Calculated properties

WSeTe, 2D slab, +0.5% uniaxial strain along the shortest lattice vector
functional: PBE
valence band maximum below the vacuum level: 4.79 eV

Eu2AlSi6 (C2/m)
functional: PBE+U
ΔHf: -0.27 eV atom⁻¹

LiAsO2 (P4mm)
functional: MACE-MPA-0+D3(BJ) (machine-learned potential)
remark: doubtful: it relaxed to a cell whose proportions differ from the given one's by over 8%
atomic volume: 13.3 Å³/atom

HfS2 (P6_3mc)
functional: SevenNet-l3i5+D3(BJ) (machine-learned potential)
modulus of rigidity (Hill average): 25.42 GPa
E_VRH: 63.36 GPa
E − E_1T: 3.05 meV per atom
Voigt-Reuss-Hill Poisson ratio ν_VRH: 0.246

Li2TaNbO6 (Cm)
functional: PBE
remark: doubtful
average electron effective mass: 0.88 m₀

LaMnSi2 (Cmcm), +3.6% biaxial strain in the (100) plane
functional: LAK
electronic density of states near the Fermi level (within about 0.2 eV): 0.484 states/eV per atom
spin polarization P close to the Fermi level: -22.28 %
largest local magnetic moment (spin contribution): 3.470 μ_B
experiment: LaMnSi2 (Cmcm): ordered moment = 2.07 μB (for Mn, give or take 0.19, at 2 K, by neutron diffraction, on a powder)

MnPdAgIn (F-43m)
functional: MACE-MPA-0 (machine-learned potential)
remark: without LO-TO splitting
highest phonon wavenumber at q = 0 (without LO–TO splitting): 154 1/cm

CeRhCd2In3 (P-4m2)
functional: PET-OMat-S (machine-learned potential)
atomic volume: 23.9 Å³/atom

TiNi15Al4 (P4/mmm), (110) in-plane biaxial strain of -0.75%
functional: PBEsol
E(ε) − E(0): 1.582 meV per atom
average in-plane stress (tensile positive): -3.014 GPa

HfSnO4 (Cmmm)
functional: CHGNet 0.3.0+D3(BJ) (machine-learned potential)
remark: without LO-TO splitting
highest phonon wavenumber at q = 0 (without LO–TO splitting): 709 1/cm

ordered Ta0.25Nb0.75N (Pmm2), (001) in-plane biaxial strain of -1%
functional: PBEsol
atomic volume: 10.3 Å³/atom

InAl2BAs4 (P3m1)
functional: PET-OMat-S (machine-learned potential)
remark: without LO-TO splitting
highest phonon wavenumber at q = 0 (without LO–TO splitting): 578 1/cm

ordered Ge0.1Si0.9 (Cm)
functional: GFN1-xTB (tight binding)
theoretical minimum direct energy gap: 0.774 eV

Ru2Co4NiPt (P2/m)
functional: PBE
magnetic moment per atom: 0.97 Bohr magnetons per atom

W6Mo (Fmmm), (010) in-plane biaxial strain of -2%
functional: r2SCAN
electronic density of states near the Fermi level (within about 0.2 eV): 0.434 states/eV per atom
E(ε) − E(0): 23.63 meV per atom
average in-plane stress (tensile positive): -12.37 GPa

ordered In0.5Ga0.5As (P3m1)
functional: PET-OMat-S (machine-learned potential)
atomic volume: 26.8 Å³/atom